First-principles data

B2N4PSb3 [I-4m2] by PET-OMAD-S (machine-learned potential) => formation energy 0.36 eV/atom
C3Hf2Nb2 [C2/m] by PET-MAD-S 1.6 (machine-learned potential) => formation energy -0.90 eV/atom
CoH6K2Mg [P-3m1] by HSE06 (remark: without LO-TO splitting) => highest zone-center phonon 1507 cm-1
La2NiAuGe4 [Amm2] by mBEEF (remark: doubtful: it includes the strain energy of another functional's geometry) => formation energy -0.81 eV/atom
Sc3InGa2N6 [Amm2] by PET-MAD-S 1.6 (machine-learned potential) => formation energy -1.12 eV/atom
Al3Co2Mo [P4/mmm] by r²SCAN => elastic constant C33 189.9 GPa, elastic constant C44 133.4 GPa, Poisson's ratio (Hill average) 0.324, longitudinal speed of sound in a polycrystal 6.685 km/s, transverse speed of sound in a polycrystal 3.412 km/s, elastic Debye temperature 490.1 K
Li3NbSeTe3 [R3m] by vdW-DF3-opt2 => hole mass (harmonic mean over directions) 0.997 m_e
Pb6SSeTe4 [Cm] by MACE-MPA-0 (machine-learned potential) => formation energy -0.46 eV/atom
MnPt4Cd3 [Pmmm] by HSE06 => volume 16.7 Å³/atom
Ag7Al [Fmmm] by SevenNet-0 (machine-learned potential) => formation energy -0.04 eV/atom
N8Ti3Y5 [R-3m] by HSE03 => density of states within about 0.4 eV of the Fermi level 0.238 states/eV per atom
HgPbSe6Sn4 [C2/m] by MS-B86bl => formation energy -0.29 eV/atom
Pd6SbY [P4/mmm] by PET-MAD-S 1.6 (machine-learned potential) => lowest optical phonon at the zone centre (negative if imaginary) 68.53 cm⁻¹
Ge2Si [I4/mmm] by HSE06 (remark: doubtful: it includes the strain energy of another functional's geometry) => formation energy 0.53 eV/atom
AlIr [P213] by PBEsol => formation energy -0.77 eV/atom [observed: AlIr (Pm-3m): formation enthalpy -185 kJ/mol (give or take 0.018, by direct synthesis calorimetry)]
MgIn2SeSTe2 [Pc] by PBEsol => volume 30.6 Å³/atom
N8Pb3Si3 [P-6] by r²SCAN => bulk modulus 105 GPa
Co4PdRu3 [P-6m2] by OFR2 (remark: not the ground state) => density of states within about 0.2 eV of the Fermi level 0.991 states/eV per atom, spin polarisation near the Fermi level 5.07 %, largest spin moment on one atom 1.664 μB
NbO7Y3 [Pnma] by HSE06 => computed band gap 4.53 eV
MoSe4Sn [Imm2] by r²SCAN+rVV10 => volume 24.5 Å³/atom
IrRhSn4 [P4/mmm] by PBEsol => formation energy -0.38 eV/atom
MnZn2 [P4/mmm] by LDA (remark: not the ground state; doubtful: it includes the strain energy of another functional's geometry) => formation energy 0.34 eV/atom
Cl4H2Si2 [P21/c], under 2 GPa pressure by HISS => computed smallest direct gap 6.396 eV
SnTa3 [Pm-3n], ε_[111] = +1%, uniaxial by PET-OMat-S (machine-learned potential) => energy relative to the unstrained cell 0.458 meV/atom, uniaxial stress, positive in tension 0.805 GPa
Cd3Be3S2Se4 [P3m1] by SevenNet-0 (machine-learned potential) => bulk modulus 60 GPa
Ag2CaGe [Fm-3m] by HSE06 (remark: without LO-TO splitting) => highest zone-center phonon 205 cm-1
CeCs2I6 [P-3m1] by PBEsol => elastic constant C13 5.20 GPa, elastic constant C33 17.40 GPa, elastic constant C44 1.71 GPa, Poisson's ratio (Hill average) 0.337, longitudinal speed of sound in a polycrystal 1.802 km/s, transverse speed of sound in a polycrystal 0.894 km/s
Co2Cu3Ti3 [P-62m] by PBEsol => formation energy -0.23 eV/atom
ordered In0.5Al0.5As [P3m1] by PET-OMAD-S (machine-learned potential) => volume 25.5 Å³/atom
ordered LuTa0.5Nb0.5O4 [P2] by PBEsol => mean distance from the Lu site to its 8 nearest neighbours 2.317 Å
AsCoCu [P4/nmm] by LDA (remark: doubtful: it includes the strain energy of another functional's geometry) => formation energy -0.16 eV/atom
C10H8ClNO2S [P-1] by HISS (remark: doubtful) => electron effective mass 3.76 m_e